First-principles data

As measured, C10H12N2O8S2 (P-1) has a volume of 10.53 Å³/atom (diffraction). rVV10 gives triclinic C10H12N2O8S2 (space group P-1) a V/N of 10 Å³/atom.
DFT (PBEsol) predicts that rhombohedral Al7P4Sb3 (space group R3) (-1% equibiaxial strain in (11-20)) has a V/N of 24 Å³/atom.
DFT (r2SCAN) gives HfNbCoGe2 (space group C2/m) a d_min(Ge–first shell) of 2.285 angstrom and a distance from germanium to the furthest atom in its first coordination sphere of 2.871 angstrom.
r2SCAN+D3(BJ) gives monoclinic In4PbGe3Te4 (space group Pm) (+1.5% equibiaxial strain in (001)) a length of lattice vector a of 7.553 angstrom, a unit-cell edge length b of 4.355 angstrom, a lattice parameter c of 12.47 angstrom, a density of 5.766 g/cm3, an average distance from each atom to its closest neighbor of 2.700 angstrom and a d_min(Ge–first shell) of 2.494 angstrom.
PET-MAD-S 1.6 (machine-learned potential) predicts that rhombohedral CdSiBr6 (space group R-3) (remark: without LO-TO splitting) has a highest-frequency Γ mode without LO–TO splitting of 296 1/cm.
Measurements on NiMoO4 (C2/m) at ambient pressure find an ordered moment of 1.62 μB (for Ni, 1.5 K, neutron powder diffraction). hybrid DFT (HSE06) gives wolframite-type NiMoO4 (at a pressure of 20 GPa) a maximum atom-resolved spin moment of 1.681 Bohr magnetons.
hybrid DFT (HSE06) predicts that cubic Cs2InBiBr6 (space group Fm-3m) (+2% equibiaxial strain in (001)) has a computed band gap of 1.6 eV.
DFT (LDA) predicts that tetragonal WRu2Ni (space group P4/mmm) has a density of states within about 0.2 eV of the Fermi energy of 0.590 states/eV per atom and an average Fermi velocity of 4.653 10⁵ m/s.
DFT (r2SCAN) gives monoclinic Co4Al2Si3Ge (space group Cm) (at a pressure of 5 GPa) a distance from germanium to the furthest atom in its first coordination sphere of 2.782 angstrom and a volume change of -2.496 %.
DFT (LDA) predicts that rhombohedral KScSSe (space group R3m) has a computed direct band gap of 2.001 eV.
rev-vdW-DF2 predicts that tetragonal WCo4 (space group I4/m) has a density of states within about 0.2 eV of the Fermi energy of 1.347 states/eV per atom, a spin polarization near EF of -23.73 % and a maximum atom-resolved spin moment of 0.962 Bohr magnetons.
MACE-MPA-0 (machine-learned potential) gives orthorhombic Au2ScInS4 (space group P2221) an E_f of -0.6 eV/atom.
BLYP predicts that monoclinic Sc6CN2 (space group C2/m) has a density of states within about 0.2 eV of the Fermi energy of 0.663 states/eV per atom.
PBEsol+DMFT predicts that Ir2NiSn (space group P4/mmm) has a maximum PM-phase persistent d-shell moment of 0.151 Bohr magnetons, a maximum instantaneous local moment of a d shell of 1.055 Bohr magnetons and a quasiparticle mass renormalisation of 1.185.
DD-r2SCANH gives monoclinic Ag2PdHg2Cl8 (space group C2/m) a computed band gap of 3.2 eV.
DFT (r2SCAN) gives rhombohedral Ga2TeS (space group R3m) (uniaxial strain ε = -1% along [1-100]) a computed band gap of 1.0 eV.
hybrid DFT (HSE06) gives hexagonal Mg12Zn2In3Ga (space group P-6) (+3% equibiaxial strain in (10-10)) a computed band gap of 0.0 eV.
M08-SO gives orthorhombic Ba2HgAs2 (space group Cmc21) (-0.8% equibiaxial strain in (001)) a computed band gap of 1.8 eV.
DFT (r2SCAN) gives orthorhombic Cs2AuBi (space group Cmcm) a B0 of 13 GPa.
HISS gives rhombohedral CuFe2IO6 (space group R3) (in the CuNi2IO6 lattice) a maximum atom-resolved spin moment of 4.183 Bohr magnetons.
DFT (LDA) predicts that hexagonal SrIr3Ga2 (space group P6/mmm) (+2.25% shear deformation between [1-100] and [11-20]) (remark: doubtful) has a density of states within about 0.2 eV of the Fermi energy of 0.547 states/eV per atom.
DD-RSH-CAM predicts that monoclinic C6H9BrN2Se2 (space group C2/c) has a computed band gap of 5.0 eV.
DFT (PBEsol) gives Sr4Te3S (space group Pm-3m) (+2% uniaxial strain along [001]) a softest optical mode frequency at q = 0 (negative if unstable) of -40.68 1/cm, an average electronic part of the relative permittivity of 5.884 and a polarization-averaged long-wavelength refractive index of 2.426.
PBEsol+DMFT predicts that monoclinic Ca2MnS3 (space group C2/m) has a maximum PM-phase persistent d-shell moment of 4.784 Bohr magnetons and a maximum instantaneous local moment of a d shell of 4.806 Bohr magnetons.